Simulation summary

Within HSE06@PBE, Ca4P2O (I4/mmm) (on the lattice of Ca4As2O) is found to have a calculated bandgap energy of 2.35 eV. Fe2Co6NiSi3 (I4/mmm) (-2% uniaxial strain along [100]) was studied in DFT-PBEsol, where its calculated bandgap energy equals 0.00 eV. Within HSE06@PBE, W2SSe3 (Pmm2) is found to have a calculated bandgap energy of 1.34 eV. Within DFT-PBEsol, alpha-Si3N4 (+1% biaxial strain in the (0001) plane, other dimensions held) is found to have a calculated bandgap energy of 4.37 eV. Measurements on unstrained Si3N4 (P31c) find an optical gap of 5.6 eV (powder, diffuse reflectance edge). Within r²SCAN+rVV10, Y4Te3 (R-3m) is found to have a calculated bandgap energy of 0.00 eV. B3AlN2P2 (P3m1) was studied in DFT-HSE06, where its calculated bandgap energy equals 1.46 eV. Within revPBE, K2PtCl6-type Rb2WCl6 (-3% biaxial strain in the (111) plane, other dimensions held) is found to have a calculated bandgap energy of 0.00 eV. Within GW (G0W0@PBEsol), KBiS2 (R-3m) is found to have a calculated bandgap energy of 2.13 eV. When KBiS2 (R-3m) is measured, the band gap is 1.55 eV (powder, diffuse reflectance). MgHfSi2O7 (C2) (-2.4% biaxial strain in the (010) plane) was studied in HSE06@PBE, where its calculated bandgap energy equals 6.50 eV. Within HSE06@PBE, Mg2ZnO3 (I4/mmm) (+1.5% shear strain between [001] and [110]) is found to have a calculated bandgap energy of 4.32 eV. cubic PbZrO3 (Pm-3m) was studied in DFT-PBEsol, where its calculated bandgap energy equals 2.34 eV. Within HSE06@PBE, rocksalt PbTe is found to have a calculated bandgap energy of 0.98 eV. In the lab, PbTe (Fm-3m) shows a band gap of 0.19 eV (rock salt, 4 K, earlier experiment). Within DFT (LDA), Mn3AuZn4 (Cmmm) is found to have a calculated bandgap energy of 0.00 eV. Ge2SiC (R3m) (at 9 GPa) was studied in DFT-PBE, where its calculated bandgap energy equals 0.00 eV. FeIrMn2 (Fm-3m) (-1% uniaxial strain along [001]) was studied in DFT-PBE, where its calculated bandgap energy equals 0.00 eV. Na2LiClBr2 (P3m1) (-3% biaxial strain in the (0001) plane) was studied in HSE06@PBE, where its calculated bandgap energy equals 5.35 eV. La4Y2O9 (R3) (+1% biaxial strain in the (0001) plane, other dimensions held) was studied in DFT-PBEsol, where its calculated bandgap energy equals 3.89 eV. Within DFT-PBEsol, FeCoPt2 (Cmmm) (+3% shear strain between [001] and [010]) is found to have a calculated bandgap energy of 0.00 eV. Within AM05, W3Mo5N8 (P-3m1) (-3% biaxial strain in the (0001) plane) is found to have a calculated bandgap energy of 0.00 eV. Within DFT-PBE, Pb5S4Se (R-3m) (+1.6% uniaxial strain along [1-100], other dimensions held) is found to have a calculated bandgap energy of 0.45 eV. Within GW (G0W0@PBE), löllingite-type RuAs2 (+1.5% uniaxial strain along [010]) is found to have a calculated bandgap energy of 0.77 eV. Experimentally, unstrained RuAs2 (Pnnm) has a band gap of 0.69 eV (powder, temperature-dependent resistivity). CdZnS2 (P3m1) was studied in PBE0, where its calculated bandgap energy equals 3.02 eV. 4H-SiC (P63mc) (+0.8% biaxial strain in the (0001) plane) was studied in HSE06@PBE, where its calculated bandgap energy equals 3.19 eV. When unstrained SiC (4H, P63mc) is measured, the band gap is 3.2 eV (300 K). Within HSE06@PBE, BaPb2Zr3O9 (Amm2) (+3% uniaxial strain along [100], other dimensions held) is found to have a calculated bandgap energy of 4.41 eV.